formula, symmetry, measured, method, remark, heat of formation [eV atom⁻¹]
potassium wolframate, "C2/m, monoclinic", "formation enthalpy -1582 kJ/mol, or -2.342 eV/atom (298.15 K, assessed thermochemical value)", "PET-OMATPES (a learned potential that was trained on r²SCAN), at its own relaxed structure and not DFT's", -, -2.4
rock-salt NaCl, -, "formation enthalpy -411 kJ/mol, or -2.13 eV/atom (298 K, thermochemical table)", r2SCAN meta-GGA, -, -2.1
tetradymite-type Sb2Te2Se, "R-3m, rhombohedral", -, r²SCAN+rVV10, -, -0.2
chalcocyanite (copper sulphate), -, "formation enthalpy -771.4 kJ/mol (chalcocyanite, 298.15 K)", optB88-vdW, -, -1.1
Ag5 S4 Sb1, "Cmc21, orthorhombic", -, r²SCAN0, -, -0.3
V2GeC, P63/mmc, -, optB86b-vdW, -, -0.6
O6 Rb1 Te2 Y1, "Pnma, orthorhombic", -, optB86b-vdW, -, -2.0
beta-disilver telluride, "P21/c, monoclinic", "formation enthalpy -37.3 kJ/mol, or -0.129 eV per atom", DFT (PBEsol), -, 0.0
Ba3 Dy2 P4 S16, "Pbcn, orthorhombic", -, vdW-DF3-opt2, -, -1.3
rhombohedral perovskite caesium germanium iodide, -, -, BLYP, it relaxed far from the starting structure, -0.9
zircon-type ScPO4, I41/amd, -, r2SCAN meta-GGA, -, -3.2
NH6AsO4, I-42d, "formation enthalpy -1059.8 kJ/mol (single crystal, 298.15 K)", rVV10, -, -0.9
chalcopyrite copper indium disulfide, "I-42d, tetragonal", formation enthalpy -221.7 kJ/mol, revPBE, -, -0.5
osbornite (titanium(III) nitride), -, "formation enthalpy -338.1 kJ/mol (cubic, 298 K)", rev-vdW-DF2, -, -1.9
C15 TaCo2, -, -, r²SCAN+D4, -, -0.1
B9 Ba1 Li1 O15, "R-3c, rhombohedral", -, r2SCAN meta-GGA, -, -2.7
nickel orthovanadate, "Cmce, orthorhombic", -, revPBE, -, -1.5
B2 PdAl, -, PdAl (phase not stated): formation enthalpy -180 kJ/mol, optB88-vdW, -, -0.9
CaFe2O4-type strontium indium oxide, -, -, r²SCAN+rVV10, -, -2.3
berndtite (stannic sulfide), "P-3m1, trigonal", formation enthalpy -40 kcal/mol (berndtite), RPBE, it relaxed far from the starting structure, -0.3
rock-salt ytterbium(III) phosphide, -, -, r2SCAN meta-GGA, -, -1.4
Ge1 Li2 Pb1 S4, "I-42m, tetragonal", -, r²SCAN+D4, -, -1.0
Ge3 Nb5, "I4/mcm, tetragonal", -, r²SCAN-L, -, -0.5
cubic barium zirconium oxide, -, formation enthalpy -1779.5 kJ/mol (298 K), DFT-LDA, -, -3.7